{"formula": "MgGeN₂", "sg": "P3m1, #156", "xc": "TPSS", "calculated smallest direct gap [eV]": 0.221, "measured": "MgGeN2 (Pna21): band gap 4.28 eV (film, optical transmittance)"}
{"formula": "YTaBr₇Cl", "sg": "P1, #1", "case": "+2.4% biaxial strain parallel to (100), zero out-of-plane strain", "xc": "DFT-LDA", "calculated smallest direct gap [eV]": 1.449}
{"formula": "gamma-CuI", "xc": "B3LYP", "calculated smallest direct gap [eV]": 3.259, "measured": "band gap 3.12 eV (γ, zincblende, 0 K, direct)"}
{"formula": "3R-YCuO₂", "case": "under uniaxial strain of +1% in the [0001] direction", "xc": "TASK", "calculated smallest direct gap [eV]": 3.548}